D-type Er2S3: calculated and measured properties

Volume: calculated: HSE06 23.09 Å³/atom; PBE0 23.08 Å³/atom; BLYP 24.54 Å³/atom; vdW-DF-cx 22.51 Å³/atom; B3LYP 24.07 Å³/atom; PBEsol 22.33 Å³/atom; optB88-vdW 23.12 Å³/atom; LDA 21.67 Å³/atom; r2SCAN 23.08 Å³/atom; rev-vdW-DF2 22.82 Å³/atom; rVV10 23.59 Å³/atom; HSEsol 22.41 Å³/atom; PBE 23.35 Å³/atom; SCAN 22.81 Å³/atom | lab: 22.95 Å³/atom (diffraction)
Band gap: calculated: r2SCAN+U, with Er³⁺ and U = 5 eV, on the r2SCAN structure 1.69 eV | lab: 2.58 eV (monoclinic, single crystal)
Density: calculated: r2SCAN 6.2 g/cm³ | lab: 6.21 g/cm³ (monoclinic); 6.07 g/cm³ (monoclinic, 298 K); 6.05 g/cm³